Cs2NaYH6 in Fm-3m by an estimate of Ce³⁺'s light (r²SCAN+U ΔSCF and a learned potential's force constants) → estimated Ce³⁺ Stokes shift 0.22 eV, estimated FWHM of each of the two Ce³⁺ emission bands at room temperature 294 meV
SnSi2O5 in P21/c by r²SCAN → G-modulus 39 GPa, Young's modulus E 89 GPa
NiRh3Al5O in I-4m2 by r²SCAN → total magnetic moment per atom 0.00 μ_B/atom
KSrIr3Si3 in P4/nmm by r²SCAN+rVV10 → E_form -0.76 eV/atom
Sc5BiSb4 in I4/m by r²SCAN+rVV10 → total magnetic moment per atom 0.00 μ_B/atom
SiN (silicon mononitride) in P63/mmc by HSE → computed direct band gap 3.87 eV
ScCoGe in I4/mmm by r²SCAN (remark: the magnetic order is undecided) → maximum local magnetic moment 1.00 Bohr magnetons, magnetization 0.18 T, modulus of the electron spin polarization P(E_F) 6 %, energetic preference for ferromagnetism over the lowest-lying alternative ordering 1 meV per magnetic atom
YAl2 (yttrium dialuminide) in P6/mmm by r²SCAN → Young's modulus E 152 GPa
Sr4AcAsSe4 in I4/mmm, neutral Se vacancy by r²SCAN+rVV10 → change in net spin moment caused by a single vacancy 0.26 Bohr magnetons
Ba3Sr9Bi4Br12 in Pmmm, (011) surface by r²SCAN → surface formation energy 0.38 J/m²
Ti3Al2Si in Cmcm by a learned potential, on a structure that the potential relaxed and DFT didn't → mean atomic volume of the structure optimised with a machine-learned potential and not with DFT 15.73 Å3/atom, MLIP formation energy (MLIP-relaxed structure, no DFT relaxation) -0.432 eV/atom, MLIP energy above competing phases (MLIP-relaxed structure, no DFT relaxation) 123 meV/atom
Bi2PtO4 in P-1 by r²SCAN+D4 → total magnetic moment per atom 0.00 μ_B/atom
PdV2F12 in P-1 by r²SCAN+U+rVV10 → E_form -2.52 eV/atom
LiAg24Ca7F48 in P1 by r²SCAN (remark: the magnetic order is undecided) → total magnetic moment per atom 0.09 μ_B/atom
CsAlSb4 in Pnma by HSE → computed direct band gap 0.89 eV, computed band-gap energy (incl. SOC) 0.79 eV, crystallographic density D_x 4.91 g/cc, energy above the convex hull of competing phases -27 meV/atom
BaZn2N2 in P-3m1 by HSE → computed band gap E_g 1.82 eV
LaCu2Si in P63/mmc, (10-13) surface by r²SCAN → surface formation energy 1.20 J/m²
Y5W6O26 in P-1 by r²SCAN+U → computed band gap E_g 0.84 eV
Ru2TiGe in P63/mmc by HSE → maximum local magnetic moment 0.11 Bohr magnetons, magnetization 0.07 T
Cu2S in P43212 by r²SCAN+rVV10 → E_form -0.20 eV/atom [experiment: Cu2S (orthorhombic): formation enthalpy -79.5 kJ/mol (298 K)]
LiSrMgRuSi in P4/nmm by a learned potential, on a structure that the potential relaxed and DFT didn't → mean atomic volume of the structure optimised with a machine-learned potential and not with DFT 21.79 Å3/atom, MLIP formation energy (MLIP-relaxed structure, no DFT relaxation) -0.328 eV/atom, MLIP energy above competing phases (MLIP-relaxed structure, no DFT relaxation) 33 meV/atom
TiNb4Se10 in Pm by r²SCAN+rVV10 (remark: the magnetic order is undecided) → total magnetic moment per atom 0.00 μ_B/atom
MgTiN2 in R-3m, ion: Cu, by: interstitial, directions: 1 by HSE06 (on a learned potential's structures, which DFT didn't relax again where its forces were small, with any size correction from that potential's own relaxations, and in HSE06's lattice) (remark: here with no correction for the supercell's size) → lowest barrier to long-range interstitial Cu migration with the HSE06 hybrid functional 0.91 eV
Ac3IrC4 in C2/m by r²SCAN+rVV10 → crystallographic density D_x 9.73 g/cc, energy above the convex hull of competing phases 49 meV/atom, E_coh 6.56 eV/atom, total density of states (TDOS) at E_F 0.23 per eV per atom